First-principles data

monoclinic CuO in C2/c; HSEsol; spin moment of Cu: 0.69 μB; vs experimental value: ordered moment 0.6 μB (monoclinic, for Cu)
perovskite ScPrO₃; LAK; volume: 13.4 Å³/atom; vs experimental value: volume 13.01 Å³/atom (298 K, diffraction)
ZnBr2 in I41/acd; r²SCAN+rVV10; cohesive energy: 2.56 eV per atom; vs experimental value: cohesive energy 162.6 kcal/mol
GdNO₅H₂ in P2₁; LDA; lattice constant a: 6.141 Å; lattice constant b: 3.656 Å; lattice constant c: 7.466 Å; cell angle β: 97.12 degrees
chalcopyrite GaAgSe₂; HSE06; lattice constant a: 6.042 Å; lattice constant c: 11.026 Å; vs experimental value: a = 5.985, c = 10.9 Å (chalcopyrite, 298 K)
V₄AlS₈ in F4̄3m, based on the r2SCAN crystal structure; PBEsol with its own U and V; calculated band gap: 0.46 eV
α-B₆O; r²SCAN+D4; volume: 7.3 Å³/atom; vs experimental value: volume 7.34 Å³/atom (diffraction)
Tl2Cu2SnS4 in Ibam, on the r2SCAN structure; r²SCANh; calculated least direct gap: 1.46 eV
Cr in Im-3m; r²SCAN+rVV10 (remark: in its own antiferromagnetic order); net magnetic moment: 0.00 μB/atom
gamma′-Fe₄N; PBE+U; spin moment of Fe: 2.96 μB; vs experimental value: ordered moment 3 μB (for Fe, corner site)
chalcopyrite CuInS2 in I-42d; vdW-DF3-opt2; lattice constant a: 5.534 Å; lattice constant c: 11.156 Å; vs experimental value: a = 5.52, c = 11.06 Å (chalcopyrite)
NiLuC₂ in Amm2; rev-vdW-DF2; formation energy: -0.37 eV/atom
D024 Pd₃Zr; vdW-DF2; volume: 17.8 Å³/atom; vs experimental value: volume 15.74 Å³/atom (diffraction)
rhombohedral Bi2Te3 in R-3m; revPBE (remark: it relaxed far from the starting structure; of the electrons alone, at long wavelengths); refractive index: 3.65; birefringence: 2.47; vs experimental value: refractive index 9.2
rutile GeO₂; r²SCAN0; calculated band gap: 5.43 eV; vs experimental value: band gap 4.68 eV (rutile)
B2 AgLa; optB86b-vdW; volume: 27.0 Å³/atom; vs experimental value: volume 26.58 Å³/atom (diffraction)